{"compound": "ordered Zr0.5Ti0.5B2", "space_group": "P6/mmm", "system": "(11-24) surface plane", "method": "r2SCAN", "work function [eV]": 4.02}
{"compound": "niobium(IV) selenide", "space_group": "R-3m", "system": "(0001) surface plane", "measured": "NbSe2 (P63/mmc): work function = 5.9 eV", "method": "r2SCAN+D4", "work function [eV]": 5.07}
{"compound": "ErTaRu2", "space_group": "Fm-3m", "system": "(331) surface plane", "method": "r2SCAN", "work function [eV]": 3.55}
{"compound": "CaNiCuP2", "space_group": "I-4m2", "system": "(116) surface, no spin", "method": "r2SCAN", "work function [eV]": 3.80}
{"compound": "ScNbB4", "space_group": "P6/mmm", "system": "(11-24) surface", "method": "r2SCAN", "work function [eV]": 3.94}
{"compound": "TaC", "space_group": "P63/mmc", "system": "(10-10) surface", "measured": "TaC (Fm-3m): work function = 3.8 eV", "method": "r2SCAN", "work function [eV]": 3.77}
{"compound": "NdHf3S6", "space_group": "Cmcm", "system": "(011) surface", "method": "r2SCAN+rVV10", "work function [eV]": 4.19}
{"compound": "TcOsGa2AlGe", "space_group": "C2", "system": "(100) surface", "method": "r2SCAN", "work function [eV]": 4.60}
{"compound": "TaTc", "space_group": "Pm-3m", "system": "(210) surface plane", "method": "r2SCAN", "work function [eV]": 4.06}
{"compound": "ordered ScCd0.5Zn0.5", "space_group": "Fm-3m", "system": "(111) surface plane", "method": "r2SCAN", "work function [eV]": 3.37}
{"compound": "BaNi2P8", "space_group": "Fm-3m", "system": "(310) surface plane, no spin", "method": "r2SCAN", "work function [eV]": 4.22}
{"compound": "PrRe4B4", "space_group": "P42/n", "system": "(110) surface plane", "method": "r2SCAN", "work function [eV]": 3.02}
{"compound": "Ag3IO6", "space_group": "C2/m", "system": "(110) surface plane", "method": "r2SCAN", "work function [eV]": 5.25}
{"compound": "Sc2AsTe", "space_group": "P63/mmc", "system": "(10-12) surface plane", "method": "r2SCAN+rVV10", "work function [eV]": 2.83}
{"compound": "orthorhombic La-4310", "space_group": "Cmce", "system": "(131) surface plane", "method": "r2SCAN", "work function [eV]": 4.66}
{"compound": "Pd3Pb2Sb", "space_group": "P63/mmc", "system": "(10-13) surface plane", "method": "PBEsol", "work function [eV]": 4.21}